First-principles data

According to SevenNet-0 (machine-learned potential), Cu2GaAlOSe3 [P1] (on the lattice of Cu2InAlOSe3) (remark: without LO-TO splitting) has a maximum zone-center phonon frequency (no LO-TO splitting) of 741 cm-1.
According to DFT (PBEsol), AlRh2B2 [I4/mmm] (remark: without LO-TO splitting) has a maximum zone-center phonon frequency (no LO-TO splitting) of 609 cm-1.
At the hybrid DFT (HSE06) level, MgScTiCSn [Pmmm] (+1.5% uniaxial strain parallel to [010]) (remark: without LO-TO splitting) shows a maximum zone-center phonon frequency (no LO-TO splitting) of 593 cm-1.
According to rVV10, Sc2S2Se [R-3m] (remark: without LO-TO splitting) has a maximum zone-center phonon frequency (no LO-TO splitting) of 336 cm-1.
At the BEEF-vdW level, WCaBa2O6 [Fm-3m] (remark: without LO-TO splitting) shows a maximum zone-center phonon frequency (no LO-TO splitting) of 799 cm-1. Experimentally, it has a highest zone-centre phonon of 838 cm⁻¹ (powder, Raman).
According to PET-OMAD-S+D3(BJ) (machine-learned potential), Sn4ZrS4Se6 [P3m1] (remark: without LO-TO splitting) has a maximum zone-center phonon frequency (no LO-TO splitting) of 325 cm-1.
At the PET-OMat-S (machine-learned potential) level, LaFeF6 [Fm-3m] (+1.6% biaxial strain in the (110) plane) (remark: without LO-TO splitting) shows a maximum zone-center phonon frequency (no LO-TO splitting) of 575 cm-1.
According to DFT (PBEsol), CaCl2 [P42/mnm] (remark: without LO-TO splitting) has a maximum zone-center phonon frequency (no LO-TO splitting) of 249 cm-1.
At the SevenNet-l3i5+D3(BJ) (machine-learned potential) level, Cd6S2Te3Se [P1] (remark: without LO-TO splitting) shows a maximum zone-center phonon frequency (no LO-TO splitting) of 262 cm-1.
According to r2SCAN+D3(BJ), Be6S5O [P31m] (remark: without LO-TO splitting) has a maximum zone-center phonon frequency (no LO-TO splitting) of 686 cm-1.
At the DFT (PBEsol) level, YNiGe2 [R-3m] (remark: without LO-TO splitting) shows a maximum zone-center phonon frequency (no LO-TO splitting) of 249 cm-1.
According to DFT (PBEsol), InAg4Sn [C2/m] (remark: without LO-TO splitting) has a maximum zone-center phonon frequency (no LO-TO splitting) of 155 cm-1.
At the rVV10 level, tetradymite-type Hf2PTe2 [R-3m] (remark: without LO-TO splitting) shows a maximum zone-center phonon frequency (no LO-TO splitting) of 327 cm-1.
At the DFT (PBEsol) level, ZnHgMgTe3 [Pmm2] (remark: without LO-TO splitting) shows a maximum zone-center phonon frequency (no LO-TO splitting) of 288 cm-1.
According to SevenNet-l3i5 (machine-learned potential), Co5Cr [P-62m] (same cell size and shape as CrIr5) (remark: doubtful: this method may have relaxed the cell to another structure than the given one; without LO-TO splitting) has a maximum zone-center phonon frequency (no LO-TO splitting) of 337 cm-1.
According to DFT (PBEsol), Tl2HfBr6 [C2/m] (remark: without LO-TO splitting) has a maximum zone-center phonon frequency (no LO-TO splitting) of 201 cm-1.
At the DFT (PBEsol) level, BaS3 [Aea2] (remark: without LO-TO splitting) shows a maximum zone-center phonon frequency (no LO-TO splitting) of 470 cm-1.
At the DFT (r2SCAN) level, In3AlSbAs3 [Cm] (remark: without LO-TO splitting) shows a maximum zone-center phonon frequency (no LO-TO splitting) of 345 cm-1.
At the SevenNet-0 (machine-learned potential) level, Cu2CaSiS4 [I-42m] (remark: without LO-TO splitting) shows a maximum zone-center phonon frequency (no LO-TO splitting) of 467 cm-1.
According to DFT (PBEsol), CdLiRbO2 [C2/m] (remark: without LO-TO splitting) has a maximum zone-center phonon frequency (no LO-TO splitting) of 498 cm-1.
At the DFT (PBEsol) level, hexagonal InGaO3 [P63/mmc] (-0.8% biaxial strain in the (11-20) plane) (remark: without LO-TO splitting) shows a maximum zone-center phonon frequency (no LO-TO splitting) of 662 cm-1.
At the PET-OMat-S (machine-learned potential) level, AlInSe2 [C2/c] (remark: without LO-TO splitting) shows a maximum zone-center phonon frequency (no LO-TO splitting) of 404 cm-1.
According to DFT (PBEsol), Au7V [Fm-3m] (remark: without LO-TO splitting) has a maximum zone-center phonon frequency (no LO-TO splitting) of 179 cm-1.
At the PET-OMat-S+D3(BJ) (machine-learned potential) level, HfCuLiBr6 [R3] (remark: without LO-TO splitting) shows a maximum zone-center phonon frequency (no LO-TO splitting) of 257 cm-1.
According to DFT (PBEsol), wolframite-type WMgO4 (ε_biax = +1.6% in the (001) plane, all other strains zero) (remark: without LO-TO splitting) has a maximum zone-center phonon frequency (no LO-TO splitting) of 882 cm-1. When unstrained WMgO4 (wolframite, P2/c) is measured, the highest zone-centre phonon is 916.8 cm⁻¹ (highest Raman-active mode (Ag); infrared modes not listed, Raman spectroscopy).
At the PET-OMat-S (machine-learned potential) level, Ni3Y2P4 [P-4m2] (remark: without LO-TO splitting) shows a maximum zone-center phonon frequency (no LO-TO splitting) of 394 cm-1.
At the PET-OMat-S (machine-learned potential) level, CuZn2 [P4/nmm] (ε_biax = -3.6% in the (001) plane, all other strains zero) (remark: without LO-TO splitting) shows a maximum zone-center phonon frequency (no LO-TO splitting) of 239 cm-1.
At the DFT (PBEsol) level, ScBa2O3F [P4/nmm] (remark: without LO-TO splitting) shows a maximum zone-center phonon frequency (no LO-TO splitting) of 588 cm-1.
According to DFT (r2SCAN), GaLiY [P63/mmc] (under an applied pressure of 4 GPa) (remark: without LO-TO splitting) has a maximum zone-center phonon frequency (no LO-TO splitting) of 441 cm-1.
According to BEEF-vdW, TaTe4 [P4/mcc] (under +3.38% shear between [110] and [001]) (remark: without LO-TO splitting) has a maximum zone-center phonon frequency (no LO-TO splitting) of 172 cm-1.
According to DFT (PBEsol), SnSi11 [Pmm2] (remark: without LO-TO splitting) has a maximum zone-center phonon frequency (no LO-TO splitting) of 497 cm-1.
At the r2SCAN+rVV10 level, CaGe3S4 [Pm] (ε_biax = +2.4% in the (010) plane, all other strains zero) (remark: doubtful: this method may have relaxed the cell to another structure than the given one; without LO-TO splitting) shows a maximum zone-center phonon frequency (no LO-TO splitting) of 334 cm-1.